BaPb₂S₃ (P3̄m1)
functional: r2SCAN
crystal density: 6.241 g/cc
mean nearest-neighbour distance: 3.044 Å
unit-cell edge length a: 4.338 Å
length of lattice vector c: 10.58 Å
average distance from the Pb site to its 6 nearest neighbors: 3.026 Å

calcium zirconium hexafluoride (C2/m)
functional: PBEsol
crystal density: 2.643 g/cc
mean nearest-neighbour distance: 2.039 Å
unit-cell edge length a: 10.42 Å
b: 6.018 Å
length of lattice vector c: 6.017 Å
conventional unit-cell parameter β: 125.3 deg

Co₂SbAsTe₂ (P2₁)
functional: HSE06
crystal density: 8.326 g/cc
mean nearest-neighbour distance: 2.495 Å
unit-cell edge length a: 6.094 Å
b: 6.098 Å
length of lattice vector c: 6.117 Å
conventional unit-cell parameter β: 90.58 deg

In₂Ga₄AsP₃Sb₂ (C2)
functional: r2SCAN
crystal density: 5.062 g/cc
mean nearest-neighbour distance: 2.477 Å
unit-cell edge length a: 5.841 Å
b: 17.69 Å
length of lattice vector c: 5.841 Å
conventional unit-cell parameter β: 90.43 deg

Ca₃Zn₃BiP₂H₃ (R3)
functional: r2SCAN
crystal density: 4.660 g/cc
mean nearest-neighbour distance: 2.051 Å
unit-cell edge length a: 7.136 Å
length of lattice vector c: 14.31 Å
average distance from the P site to its 3 nearest neighbors: 2.373 Å

LuZr₂N₃ (I4/mmm)
functional: r2SCAN
crystal density: 8.936 g/cc
mean nearest-neighbour distance: 2.297 Å
unit-cell edge length a: 3.270 Å
length of lattice vector c: 13.88 Å
average distance from the Lu site to its 6 nearest neighbors: 2.318 Å

MoSeTe (P3̄m1)
functional: rVV10
crystal density: 7.048 g/cc
mean nearest-neighbour distance: 2.685 Å
unit-cell edge length a: 3.487 Å
length of lattice vector c: 13.54 Å
average distance from the Mo site to its 6 nearest neighbors: 2.685 Å

TaTiSi (I4/mmm)
functional: r2SCAN
crystal density: 9.147 g/cc
mean nearest-neighbour distance: 2.608 Å
unit-cell edge length a: 3.611 Å
length of lattice vector c: 14.30 Å
average distance from the Ta site to its 5 nearest neighbors: 2.644 Å

YZrZn₄ (F4̄3m)
functional: r2SCAN
crystal density: 6.955 g/cc
mean nearest-neighbour distance: 2.790 Å
unit-cell edge length a: 7.499 Å
average distance from the Zn site to its 6 nearest neighbors: 2.651 Å

caesium hexafluoroosmate(V) (R3̄)
functional: HSE06
crystal density: 4.609 g/cc
mean nearest-neighbour distance: 2.045 Å
unit-cell edge length a: 8.123 Å
length of lattice vector c: 8.268 Å
average distance from the Cs site to its 12 nearest neighbors: 3.294 Å
experimental value: a = 7.85 Å (powder XRD)

Li₂SrGeS₄ (I4̄2m)
functional: PBEsol
crystal density: 3.078 g/cc
mean nearest-neighbour distance: 2.382 Å
unit-cell edge length a: 6.523 Å
length of lattice vector c: 7.668 Å
average distance from the Sr site to its 8 nearest neighbors: 3.106 Å
experimental value: density = 3.027 g/cm³ (tetragonal, calculated from X-ray cell), a = 6.542, c = 7.751 Å (293 K, diffraction)

SrLiAs (P6₃/mmc)
functional: r2SCAN
crystal density: 3.949 g/cc
mean nearest-neighbour distance: 2.826 Å
unit-cell edge length a: 4.485 Å
length of lattice vector c: 8.181 Å
average distance from the Li site to its 3 nearest neighbors: 2.590 Å